{"compound": "Th2SiGeO8", "space_group": "I-4m2, no. 119", "method": "r²SCAN+D3(BJ)", "orientationally averaged electronic relative permittivity ε_r,∞": 3.613, "long-wavelength refractive index n_∞ averaged over polarisation directions": 1.901, "signed birefringence (n_ε − n_ω)": 0.064}
{"compound": "Hf4Sn2SiGeO16", "space_group": "P-4m2", "method": "PBE", "average electron effective mass [m0]": 0.47}
{"compound": "NiCuAl2(110) surface", "space_group": "P4/mmm, no. 123", "system": "film 6.1 angstroms in thickness", "method": "MACE-MPA-0 (machine-learned potential)", "γ_surf [J/m2]": 1.2}
{"compound": "ZrTiC2", "space_group": "R-3m, no. 166", "method": "PBEsol", "electronic DOS in a window of about ±0.2 eV centered on the Fermi energy [states/eV per atom]": 0.154, "Fermi velocity averaged over the Fermi surface [10⁵ m/s]": 5.495}
{"compound": "NbCo3", "space_group": "P63/mmc", "method": "PBEsol", "remark": "doubtful: it includes the strain energy of another functional's geometry", "formation enthalpy [eV atom⁻¹]": -0.2, "experiment": "NbCo3 (phase not stated): formation enthalpy -14.1 kcal/mol, or -0.153 eV/atom (298 K)"}
{"compound": "SnGe(10-10) surface", "space_group": "P63mc, no. 186", "system": "7.5 Å film with H-terminated surfaces", "method": "PBEsol", "film thickness t between the outermost non-hydrogen atom centers [Å]": 4.895, "minimum interatomic distance excluding H atoms [Å]": 2.625}
{"compound": "open-framework silicon (Si24)", "system": "neutral native Si interstitial (Si_i), 36-atom host supercell", "method": "PBE0", "remark": "doubtful", "net spin magnetisation per cell [Bohr magnetons]": 0.500, "maximum spin magnetic moment on a single atom [Bohr magnetons]": 0.083}
{"compound": "KNaTe", "space_group": "F-43m, no. 216", "method": "PBE", "crystallographic density D_x [g cm⁻³]": 2.640, "mean nearest-neighbor separation [Å]": 3.384, "K–neighbour distance averaged over the 4 closest atoms [Å]": 3.384, "Na–neighbour distance averaged over the 4 closest atoms [Å]": 3.384}
{"compound": "SnSi3S4Se4", "system": "sheet", "method": "PBE", "average in-plane Young's modulus of the sheet [N/m]": 82.22}
{"compound": "B2 AlPt(110) surface", "system": "film 8.7 angstroms in thickness", "method": "PBE", "theoretical E_gap [eV]": 0.0, "experiment": "bulk AlPt (P213): band gap 0 eV (a metal, no gap)"}
{"compound": "FeNi4", "space_group": "C2/m, no. 12", "method": "optB88-vdW", "theoretical E_gap [eV]": 0.0}
{"compound": "gamma-molybdenum monocarbide", "system": "neutral native C interstitial (C_i), C-rich environment, 36 atoms per supercell", "method": "LDA", "remark": "doubtful: it includes the strain energy of another functional's geometry", "formation energy [eV]": 3.4}
{"compound": "Ru (ruthenium)", "system": "(0001)-oriented slab, about 8 Å thick, with cobalt in place of the outermost ruthenium", "method": "PBEsol", "work function Φ [eV]": 4.8}
{"compound": "Cu2ScGaO4", "space_group": "P-3m1", "system": "Sn substituting for Sc, 1 in 4", "method": "PBE", "a-axis length [Å]": 3.165, "c-axis lattice parameter [Å]": 11.59, "mean dopant-site bond length (CN = 6) [Å]": 2.154, "relative variation of the volume per atom [%]": 2.229}
{"compound": "rock-salt scandium arsenide", "system": "neutral Sc antisite on the As site (Sc_As), 32-atom host supercell", "method": "r2SCAN", "electronic DOS in a window of about ±0.4 eV centered on the Fermi energy [states/eV per atom]": 0.308}
{"compound": "GeSb2S4", "space_group": "R3m, no. 160", "system": "neutral Ge antisite on the Sb site (Ge_Sb) (site 2 of 2), 28-atom simulation cell, with respect to the elemental phases", "method": "rev-vdW-DF2", "formation energy [eV]": -0.1}